Simulation summary

CuPt-type In₀.₅Ga₀.₅As(112̄0) slab, film thickness 8.4 Å
functional: HSEsol
calculated smallest direct gap: 1.516 eV
lab value: bulk In0.5Ga0.5As (alloy, F-43m): band gap = 0.81 eV

SrGa4 [I4/mmm]
functional: PET-OMAD-S (machine-learned potential)
volume: 20.5 Å³/atom
lab value: volume = 21.19 Å³/atom (diffraction)

Fe [Fm-3m], (001) surface, 20.5 Å film
functional: GGA-PBEsol
remark: doubtful
density of states within about 0.2 eV of the Fermi level: 1.828 states/eV per atom

ZrTiGe2 [P-6m2]
functional: GGA-PBEsol
remark: doubtful: it includes the strain energy of another functional's geometry
formation energy: -0.67 eV/atom

ordered In₀.₇₅Ga₀.₂₅N [P4̄3m]
functional: PET-MAD-S 1.6 (machine-learned potential)
volume: 14.4 Å³/atom

GaScAl₂O₆ [P2₁/c]
functional: GGA-PBE
mean distance from Ga to its 4 nearest neighbours: 1.970 Å

ordered Mg₀.₅Zn₀.₅O [R3̄m], F_O defect, 1 in every 14 substituted
functional: GGA-PBE
lattice constant a: 3.069 Å
lattice constant c: 15.00 Å
mean distance from the doped site to its 6 nearest neighbours: 2.291 Å
change in volume per atom: 3.172 %

CdSnPbCl6 [P312]
functional: DFT-LDA
bulk modulus: 50 GPa

InCu₃O₂(0001) slab [R3̄m], film thickness 13.0 Å
functional: PBE+D3
ionization potential: 4.28 eV

rock-salt VC [Fm-3m], N substituting for C, 1 in 16
functional: r2SCAN meta-GGA
substitution energy: -1.32 eV

TiSn₂S₆ [C2/m]
functional: PET-MAD-S 1.6+D3(BJ) (machine-learned potential)
shear modulus (Hill average): 23.53 GPa
Young's modulus (Hill average): 58.46 GPa
Poisson's ratio (Hill average): 0.242

SnPtSe₄, Bi_Sn defect in a sheet, x_Bi = 16.7%
functional: GGA-PBEsol
work function: 5.26 eV

Pt2HgTe3 [P-3m1]
functional: optB88-vdW
formation energy: -0.33 eV/atom

VWGe₂Si₂ [P4/mmm]
functional: GGA-PBEsol
formation energy: -0.28 eV/atom

B₃N₂P(112̄0) slab [P3m1], film thickness 4.1 Å
functional: GGA-PBE
work function: 5.11 eV

Sr₂CrO₄Cl [Pbcm]
functional: GGA-PBEsol
lattice constant a: 6.469 Å
lattice constant b: 7.434 Å
lattice constant c: 11.34 Å

yttrium sesquiselenide, neutral Vac_Y defect in a sheet, 35 atoms/cell
functional: GGA-PBE
calculated widest gap near the Fermi level: 1.769 eV
calculated gap between filled and empty levels: 0.000 eV

molybdenum monocarbide, slab model of the (101̄0) surface, around 8 angstroms thick, outermost carbon swapped out for phosphorus
functional: GGA-PBE
density of states within about 0.2 eV of the Fermi level: 0.653 states/eV per atom

WMoS3Te [Pmn21], sheet, 2 layers
functional: PBE+D3(BJ)
mean distance to the nearest neighbour: 2.451 Å
height between the outermost atoms: 9.928 Å
mean spacing of the layers: 6.416 Å

Al₃AsSb₂(112̄0) slab [P3m1], film thickness 10.6 Å
functional: LAK
electron affinity: 4.17 eV

W2CrReO12 [I4/mmm]
functional: GGA-PBE
density: 6.139 g/cm³
mean distance to the nearest neighbour: 1.864 Å
lattice constant a: 7.543 Å
lattice constant c: 7.586 Å
mean distance from Re to its 6 nearest neighbours: 1.874 Å
mean distance from Cr to its 6 nearest neighbours: 1.862 Å

Bi2OSe2 [P4/nmm], (100) surface, 4.0 Å film
functional: GGA-PBEsol
calculated smallest direct gap: 1.031 eV

C15 CaAl2 [Fd-3m]
functional: WC
density of states within about 0.4 eV of the Fermi level: 0.520 states/eV per atom

WPN [P3m1]
functional: r2SCAN meta-GGA
elastic Debye temperature: 556.2 K

TiCoNiSi3 [R3m], V substituting for Ti, under -1% of biaxial strain in the (0001) plane (on the ordered crystal's own axes), 1 in 4
functional: LAK
remark: doubtful
density of states within about 0.4 eV of the Fermi level: 0.299 states/eV per atom

zincblende zinc telluride, As_Te defect, 1 in every 16 substituted
functional: GGA-PBEsol
calculated widest gap near the Fermi level: 1.230 eV
calculated gap between filled and empty levels: 0.000 eV
lab value: undoped ZnTe (zincblende, F-43m): band gap = 2.28 eV (300 K)

Si₄C₃Ge [Amm2]
functional: r²SCAN+rVV10
density of states within about 0.4 eV of the Fermi level: 0.098 states/eV per atom

YPdAl [P31m], neutral Pd vacancy (next to 3 Al and 6 Y), 27-atom cell, from the pure elements
functional: LAK
remark: doubtful: it includes the strain energy of another functional's geometry
formation energy: 1.99 eV

ordered MoS₁.₅Se₀.₅ [P2₁/m], nanosheet, number of layers: 2
functional: r²SCAN+rVV10
hole mass (harmonic mean over directions): 1.327 m_e

zincblende aluminium phosphide
functional: HSE06@PBE
calculated band gap: 2.35 eV
lab value: band gap = 2.49 eV (300 K, indirect)

Ga6As5N [P31m]
functional: GGA-PBEsol
shear modulus (Hill average): 46.13 GPa
Young's modulus (Hill average): 116.0 GPa
highest zone-centre vibration of the computed cell: 533.5 cm⁻¹
energy of mixing from GaN and GaAs in the P63mc structure: 78.05 meV/atom
Poisson's ratio (Hill average): 0.258
Vickers hardness (empirical estimate): 6.966 GPa

Cs3Rb3Cl3IBr2 [Cmm2]
functional: GGA-PBE
remark: doubtful: it includes the strain energy of another functional's geometry
formation energy: -2.05 eV/atom